## Ca3Zn2Ga in P4/mmm, under biaxial strain of +1% in the (100) plane, other dimensions fixed
PBEsol results
remark: without LO-TO splitting
ω_max(Γ): 173 1/cm

## PbTiS2Se2 in P3m1
rVV10 results
remark: without LO-TO splitting
ω_max(Γ): 283 1/cm

## HfZrRu2Sb2 in P-4m2, [110] axis strained uniaxially by +2.4%
MACE-MPA-0 (machine-learned potential) results
remark: without LO-TO splitting
ω_max(Γ): 211 1/cm

## TiPdGe in F-43m
revPBE0 results
remark: without LO-TO splitting
ω_max(Γ): 248 1/cm

## HfZrS2Se2 in Cm
HSE06+D3 results
remark: without LO-TO splitting
ω_max(Γ): 316 1/cm

## Co2SbAsS2 in P2_1, [001] axis strained uniaxially by +3%
HISS results
remark: without LO-TO splitting
ω_max(Γ): 410 1/cm

## Pb3ZnS3Te in Pm
PBEsol results
remark: without LO-TO splitting
ω_max(Γ): 266 1/cm

## SrAuIn2Ge in I4mm, [110] axis strained uniaxially by +0.5%
r²SCAN results
remark: without LO-TO splitting
ω_max(Γ): 199 1/cm

## SnSiO4 in Pmmm
HISS results
remark: without LO-TO splitting
ω_max(Γ): 982 1/cm

## gallium(III) antimonide-I
r²SCAN results
remark: without LO-TO splitting
ω_max(Γ): 224 1/cm
expt.: highest zone-centre phonon = 225.6 cm⁻¹ (zinc blende, Raman scattering)

## C4O6 in P2_1/c
r²SCAN+D3(BJ) results
remark: without LO-TO splitting
ω_max(Γ): 1920 1/cm

## β-tungsten diphosphide, under biaxial strain of -2% in the (001) plane
PBEsol results
remark: without LO-TO splitting
ω_max(Γ): 548 1/cm
expt.: unstrained WP2 (Cmc21): highest zone-centre phonon = 550 cm⁻¹ (single crystal, Raman scattering)

## Be2Sn2PAs3 in C2, under biaxial strain of +3% in the (001) plane, other dimensions fixed
PET-OMAD-S (machine-learned potential) results
remark: without LO-TO splitting
ω_max(Γ): 499 1/cm

## YAuP in P-6m2
optPBE-vdW results
remark: without LO-TO splitting
ω_max(Γ): 276 1/cm

## TaNi2B4 in Immm
r²SCAN results
remark: without LO-TO splitting
ω_max(Γ): 847 1/cm

## WSe3 (tungsten triselenide) in Pm-3m, under biaxial strain of +2.4% in the (001) plane
PBEsol results
remark: doubtful: the k-mesh, or the interpolation on it, may be too coarse; without LO-TO splitting
ω_max(Γ): 254 1/cm

## HfCo2Ag in P4/mmm
r²SCAN results
remark: without LO-TO splitting
ω_max(Γ): 251 1/cm

## Ru2PtAl3 in Cmmm, pressurized to 4.5 GPa
PET-OMAD-S (machine-learned potential) results
remark: without LO-TO splitting
ω_max(Γ): 363 1/cm

## LiAg3 in Pm-3m
PBEsol results
remark: without LO-TO splitting
ω_max(Γ): 310 1/cm

## Nb2RuAg in P4/mmm, same cell size and shape as Nb2RuNi
r²SCAN results
remark: without LO-TO splitting
ω_max(Γ): 283 1/cm

## GeS2 (germanium disulphide) in P2_1/c
HSE06+D3(BJ) results
remark: without LO-TO splitting
ω_max(Γ): 450 1/cm

## LiRh6Si4 in P-6m2
PET-MAD-S 1.6 (machine-learned potential) results
remark: without LO-TO splitting
ω_max(Γ): 430 1/cm

## ZnScSe2 in P4/mmm
PBEsol results
remark: without LO-TO splitting
ω_max(Γ): 251 1/cm

## BaSnO2 in Pmmn
PBEsol results
remark: without LO-TO splitting
ω_max(Γ): 650 1/cm

## NbAu4 in I4/m
PBEsol results
remark: without LO-TO splitting
ω_max(Γ): 166 1/cm

## Ti2N2O in I4/mmm
r²SCAN results
remark: without LO-TO splitting
ω_max(Γ): 777 1/cm

## CdCu in P4/mmm
AM05 results
remark: without LO-TO splitting
ω_max(Γ): 172 1/cm

## NbZnPt2 in P4/mmm
PBEsol results
remark: without LO-TO splitting
ω_max(Γ): 219 1/cm

## In2HfN3 in P-3m1
PET-OMat-S (machine-learned potential) results
remark: without LO-TO splitting
ω_max(Γ): 442 1/cm

## In7Sn2 in P-31m, under biaxial strain of +0.8% in the (11-20) plane
r²SCAN results
remark: without LO-TO splitting
ω_max(Γ): 97 1/cm

## Ge5STe4 in R3m
PBEsol results
remark: doubtful: it relaxed to a cell whose proportions differ from the given one's by over 8%; without LO-TO splitting
ω_max(Γ): 281 1/cm

## GaB2P3 in P3m1
PET-OMAD-S (machine-learned potential) results
remark: doubtful: the cell isn't fully relaxed; without LO-TO splitting
ω_max(Γ): 746 1/cm